{"compound": "NiAs-type MoN", "method": "GGA-PBE", "electronic density of states near the Fermi level (within about 0.2 eV) [states/eV per atom]": 0.481, "average v_F [10⁵ m/s]": 6.843}
{"compound": "WRuAgAl", "space_group": "F4̄3m, No. 216", "method": "GGA-PBE", "remark": "doubtful", "electronic density of states near the Fermi level (within about 0.2 eV) [states/eV per atom]": 0.350}
{"compound": "TaNbCN", "space_group": "P3m1, No. 156", "method": "GGA-PBEsol", "electronic density of states near the Fermi level (within about 0.2 eV) [states/eV per atom]": 0.600}
{"compound": "Tc₂Al", "space_group": "I4/mmm, No. 139", "system": "-0.75% uniaxial strain parallel to [001]", "method": "r²SCAN", "electronic density of states near the Fermi level (within about 0.2 eV) [states/eV per atom]": 0.535, "average v_F [10⁵ m/s]": 4.424, "elastic strain energy [meV/atom]": 0.461, "uniaxial stress σ (positive in tension) [GPa]": -1.256}
{"compound": "SiNbN₂", "space_group": "P3m1, No. 156", "method": "GGA-PBE", "electronic density of states near the Fermi level (within about 0.2 eV) [states/eV per atom]": 0.658, "average v_F [10⁵ m/s]": 2.269}
{"compound": "NiPt", "space_group": "P2, No. 3", "system": "uniaxially strained by +1.6% along [001], zero transverse strain", "method": "GGA-PBE", "electronic density of states near the Fermi level (within about 0.2 eV) [states/eV per atom]": 1.583, "spin polarisation near the Fermi level [%]": -59.41, "highest spin magnetic moment among all atomic sites [μB]": 0.821, "elastic strain energy [meV/atom]": 3.466, "uniaxial stress σ (positive in tension) [GPa]": 5.131, "lab value": "unstrained Ni0.5Pt0.5 (alloy, Fm-3m): ordered moment = 0.28 μB (for Ni, magnetic diffuse neutron scattering)"}
{"compound": "NiB", "space_group": "Pm3̄m, No. 221", "method": "GGA-PBE", "electronic density of states near the Fermi level (within about 0.2 eV) [states/eV per atom]": 0.464}
{"compound": "double perovskite Ba₂CoMoO₆", "system": "external pressure of 10 GPa", "method": "SCAN", "electronic density of states near the Fermi level (within about 0.2 eV) [states/eV per atom]": 0.408, "spin polarisation near the Fermi level [%]": -99.93, "highest spin magnetic moment among all atomic sites [μB]": 2.665, "lab value": "Ba2CoMoO6 (Fm-3m) at ambient pressure: ordered moment = 2 μB (for Co, 4 K, neutron diffraction)"}
{"compound": "Ba₃PbO", "space_group": "Pm3̄m, No. 221", "system": "at the lattice parameters of Sr₃PbO", "method": "optB88-vdW", "electronic density of states near the Fermi level (within about 0.2 eV) [states/eV per atom]": 0.185, "arithmetic mean of the Voigt and Reuss shear moduli [GPa]": 41.38, "polycrystalline Young's modulus (Hill) [GPa]": 106.9, "elastic tensor component C11 [GPa]": 157.4, "elastic tensor component C12 [GPa]": 49.73, "elastic tensor component C44 [GPa]": 34.66}
{"compound": "Fe₂PtPdNi₄", "space_group": "Pmmm, No. 47", "method": "GGA-PBEsol", "electronic density of states near the Fermi level (within about 0.2 eV) [states/eV per atom]": 0.816, "spin polarisation near the Fermi level [%]": -61.73, "highest spin magnetic moment among all atomic sites [μB]": 2.980}
{"compound": "Ir₃Ag₃Sb₂", "space_group": "P4mm, No. 99", "method": "GGA-PBEsol", "electronic density of states near the Fermi level (within about 0.2 eV) [states/eV per atom]": 0.475}
{"compound": "TiWCN", "space_group": "P3m1, No. 156", "system": "-2% uniaxial strain parallel to [0001]", "method": "GGA-PBEsol", "electronic density of states near the Fermi level (within about 0.2 eV) [states/eV per atom]": 0.539, "average v_F [10⁵ m/s]": 2.399, "highest spin magnetic moment among all atomic sites [μB]": 0.002, "elastic strain energy [meV/atom]": 9.897, "uniaxial stress σ (positive in tension) [GPa]": -15.71}
{"compound": "Cr3Si-type Nb₃Al", "system": "biaxial ε_∥ = -1%, (110) plane", "method": "GGA-PBEsol", "electronic density of states near the Fermi level (within about 0.2 eV) [states/eV per atom]": 1.344, "half-trace of the in-plane stress tensor (compression negative) [GPa]": -1.679}
{"compound": "NaSb", "space_group": "P4/mmm", "method": "GGA-PBEsol", "remark": "doubtful", "electronic density of states near the Fermi level (within about 0.2 eV) [states/eV per atom]": 0.351}
{"compound": "BaSrW2O6", "space_group": "Fm-3m", "method": "r2SCAN+rVV10", "electronic density of states near the Fermi level (within about 0.2 eV) [states/eV per atom]": 0.311}
{"compound": "B3InN2As2", "space_group": "P3m1", "method": "r²SCAN", "electronic density of states near the Fermi level (within about 0.2 eV) [states/eV per atom]": 0.052}
{"compound": "Mn₃ZnN", "space_group": "Pm3̄m, No. 221", "method": "PW91", "electronic density of states near the Fermi level (within about 0.2 eV) [states/eV per atom]": 0.763, "spin polarisation near the Fermi level [%]": -17.91, "highest spin magnetic moment among all atomic sites [μB]": 1.219, "lab value": "ordered moment = 0.617 μB (cubic, for Mn, 4.2 K, Mn I site)"}
{"compound": "ScMnCo", "space_group": "Imma, No. 74", "method": "BLYP", "remark": "not the ground state", "electronic density of states near the Fermi level (within about 0.2 eV) [states/eV per atom]": 0.908, "spin polarisation near the Fermi level [%]": 4.40, "highest spin magnetic moment among all atomic sites [μB]": 0.900}
{"compound": "ZrN", "space_group": "P6₃/mmc, No. 194", "system": "biaxial ε_∥ = +1.5%, (0001) plane", "method": "r²SCAN", "electronic density of states near the Fermi level (within about 0.2 eV) [states/eV per atom]": 0.244}
{"compound": "TiW", "space_group": "Cmmm, No. 65", "system": "biaxial ε_∥ = +1%, (001) plane", "method": "GGA-PBEsol", "electronic density of states near the Fermi level (within about 0.2 eV) [states/eV per atom]": 1.319, "average v_F [10⁵ m/s]": 4.191, "elastic strain energy [meV/atom]": 2.698, "half-trace of the in-plane stress tensor (compression negative) [GPa]": 3.008}
{"compound": "PtPdGeSi", "space_group": "P2₁/m, No. 11", "method": "GGA-PBEsol", "electronic density of states near the Fermi level (within about 0.2 eV) [states/eV per atom]": 0.279}
{"compound": "PdCuNiSn", "space_group": "F4̄3m, No. 216", "system": "external pressure of 5 GPa", "method": "GGA-PBE", "electronic density of states near the Fermi level (within about 0.2 eV) [states/eV per atom]": 0.501, "average v_F [10⁵ m/s]": 7.037}
{"compound": "TiTaC₂", "space_group": "Pmm2, No. 25", "method": "r²SCAN", "electronic density of states near the Fermi level (within about 0.2 eV) [states/eV per atom]": 0.711, "average v_F [10⁵ m/s]": 2.964}
{"compound": "HfZr2Se6", "space_group": "P-3m1", "system": "at 2 GPa", "method": "GGA-PBEsol", "remark": "doubtful", "electronic density of states near the Fermi level (within about 0.2 eV) [states/eV per atom]": 0.408}